{"compound": "ZrSnPt6", "space_group": "Fm-3m, No. 225", "method": "r2SCAN meta-GGA", "density ρ [g/cm3]": 17.54, "mean nearest-neighbour distance [Å]": 2.848, "lattice parameter a [Å]": 8.056, "mean separation ⟨d⟩ between zirconium and its 12 closest neighbors [Å]": 2.848, "mean separation ⟨d⟩ between tin and its 12 closest neighbors [Å]": 2.848}
{"compound": "V5Pt", "space_group": "P-1, No. 2", "method": "GAM", "electronic density of states near the Fermi level (within about 0.4 eV) [states/eV per atom]": 0.929}
{"compound": "A15 V3Ge", "system": "-1.2% uniaxial strain along [110]", "method": "r2SCAN+rVV10", "V/N [Å³ per atom]": 13.1, "experimental value": "unstrained V3Ge (Pm-3n): volume = 13.61 Å³/atom (diffraction)"}
{"compound": "Ca2Cu2AsSb", "space_group": "P-6m2, No. 187", "method": "MACE-MPA-0 (machine-learned potential)", "remark": "without LO-TO splitting", "highest optical phonon frequency at Γ [1/cm]": 219}
{"compound": "baddeleyite-type TiO2", "space_group": "P21/c", "system": "+3% biaxial strain in the (001) plane, other dimensions held", "method": "r2SCAN meta-GGA", "remark": "without LO-TO splitting", "highest optical phonon frequency at Γ [1/cm]": 765, "experimental value": "unstrained TiO2 (rutile, P42/mnm): highest zone-centre phonon = 826 cm⁻¹ (Raman-active B2g mode)"}
{"compound": "PNO2Cl6", "space_group": "C2/m, No. 12", "method": "optB88-vdW", "remark": "without LO-TO splitting", "highest optical phonon frequency at Γ [1/cm]": 2169}
{"compound": "Ni2CuGa3", "space_group": "P-3m1, No. 164", "method": "mBEEF", "formation energy [eV/atom]": -0.33}
{"compound": "NbAg2", "space_group": "P6/mmm", "method": "PBEsol+DMFT", "highest long-lived on-site d-electron moment in the paramagnetic (PM) phase [Bohr magnetons]": 0.096, "largest instantaneous d-shell magnetic moment [Bohr magnetons]": 1.801, "quasiparticle mass renormalization": 1.151}
{"compound": "germanium ditelluride (GeTe2)", "space_group": "P4_12_12, No. 92", "method": "OFR2", "computed Eg^dir [eV]": 0.689}
{"compound": "Ni2CuAl", "space_group": "Pmmm, No. 47", "method": "GGA-PBEsol", "remark": "without LO-TO splitting", "highest optical phonon frequency at Γ [1/cm]": 336}
{"compound": "Mg5SSe4", "space_group": "Immm, No. 71", "method": "PBEsol+D3(BJ)", "remark": "doubtful", "average electron effective mass [m_e]": 0.28}
{"compound": "La3Bi6SbAs2", "space_group": "C2/m, No. 12", "system": "+0.5% biaxial strain in the (010) plane", "method": "PET-OMat-S (machine-learned potential)", "remark": "doubtful: it relaxed to a cell whose proportions differ from the given one's by over 8%", "V/N [Å³ per atom]": 30.1}
{"compound": "Zn2SiO4", "space_group": "I-42m", "method": "DFT-LDA", "V/N [Å³ per atom]": 11.8, "experimental value": "Zn2SiO4 (R-3): volume = 12.52 Å³/atom (diffraction)"}
{"compound": "Ti2GaC", "space_group": "R3m, No. 160", "method": "BLYP", "V/N [Å³ per atom]": 14.4}
{"compound": "Rb4OCl2", "space_group": "I4/mmm", "method": "SevenNet-l3i5 (machine-learned potential)", "single-crystal elastic constant C44 [GPa]": 5.16, "polycrystalline Poisson's ratio ν (Hill average)": 0.304, "vL (polycrystal) [km s⁻¹]": 2.964, "S-wave velocity of the polycrystalline material [km s⁻¹]": 1.573, "elastic Debye temperature θD [K]": 159.0}
{"compound": "cubic spinel MgV2O4", "system": "+0.8% uniaxial strain along [001]", "method": "SevenNet-0 (machine-learned potential)", "remark": "not the ground state; without LO-TO splitting", "highest optical phonon frequency at Γ [1/cm]": 587}
{"compound": "wurtzite SiGe", "space_group": "P6_3mc, No. 186", "system": "-1.2% biaxial strain in the (0001) plane", "method": "r2SCAN meta-GGA", "V/N [Å³ per atom]": 20.8}
{"compound": "Sn4PbGeSi2", "space_group": "Cm, No. 8", "method": "optB86b-vdW", "remark": "doubtful: it includes the strain energy of another functional's geometry", "energy of mixing ΔE_mix (reference states: Sn2GeSi and Sn2PbSi, both in space group C2/m) [meV/atom]": 7.565}
{"compound": "TlZrS2Cl", "space_group": "P2_1/m, No. 11", "method": "GGA-PBEsol", "remark": "doubtful", "⟨ε∞⟩": 7.628, "direction-averaged n(0)": 2.762}
{"compound": "Ti6RuAlC4", "space_group": "P-6m2, No. 187", "method": "GGA-PBEsol", "bulk elastic modulus [GPa]": 195}
{"compound": "ScPdGa", "space_group": "Cmcm", "method": "HSE06 hybrid DFT", "remark": "doubtful: it includes the strain energy of another functional's geometry", "formation energy [eV/atom]": -0.94}
{"compound": "Rh4PtAl5", "space_group": "P4/mmm, No. 123", "method": "PET-MAD-S 1.6 (machine-learned potential)", "V/N [Å³ per atom]": 13.5}
{"compound": "V4CuRe3As4", "space_group": "I4mm, No. 107", "method": "r2SCAN meta-GGA", "density ρ [g/cm3]": 10.84, "mean nearest-neighbour distance [Å]": 2.527, "lattice parameter a [Å]": 5.236, "cell length c [Å]": 12.57, "mean separation ⟨d⟩ between copper and its 9 closest neighbors [Å]": 2.633, "mean separation ⟨d⟩ between rhenium and its 9 closest neighbors [Å]": 2.654}
{"compound": "KTlI2", "space_group": "R3m, No. 160", "method": "r2SCAN+SOC", "average electron effective mass [m_e]": 0.43}